Computed values

rhombohedral Al2PAs (R3m), -0.5% biaxial strain in the (0001) plane
functional: PET-MAD-S 1.6 (machine-learned potential)
ΔE vs. the undeformed cell: 0.525 meV atom⁻¹
half-trace of the in-plane stress tensor (compression negative): -0.813 GPa

cubic IrAl2 (Fm-3m)
functional: r²SCAN
remark: without LO-TO splitting
maximum zone-center phonon frequency (no LO-TO splitting): 324 cm⁻¹

cubic CoPt (Pm-3m)
functional: PBE
atomic volume: 14 Å3/atom
measured: CoPt (P4/mmm): volume = 13.34 Å³/atom (diffraction)

trigonal PdPtSbBi (P3m1)
functional: MACE-MPA-0 (machine-learned potential)
K_0: 102 GPa

rhombohedral InGaN2 (R3m), +2.25% biaxial strain in the (0001) plane
functional: HSE06@PBE
computed bandgap: 1.0 eV
measured: In0.5Ga0.5N (alloy, wurtzite, P63mc): band gap = 1.75 eV (film, 295 K, optical absorption)

monoclinic Nb2W2Mo (C2/m), -3% biaxial strain in the (001) plane, other dimensions held
functional: rSCAN
average DOS within approximately ±0.2 eV of the Fermi level: 0.473 states/eV per atom

zinc-blende AlN, +1.6% uniaxial strain along [111]
functional: MACE-MPA-0 (machine-learned potential)
atomic volume: 11 Å3/atom
measured: unstrained AlN (P63mc): volume = 10.43 Å³/atom (diffraction)

trigonal GeTi3O8 (P312), -1.5% uniaxial strain along [0001]
functional: HSE06
computed bandgap: 5.2 eV